DFT results

As measured, unstrained InN (P63mc) has a volume of 15.39 Å³/atom (diffraction). We ran r2SCAN on zinc-blende InN ((111) plane strained biaxially by +1%) and found that its volume is 16 Å³ per atom.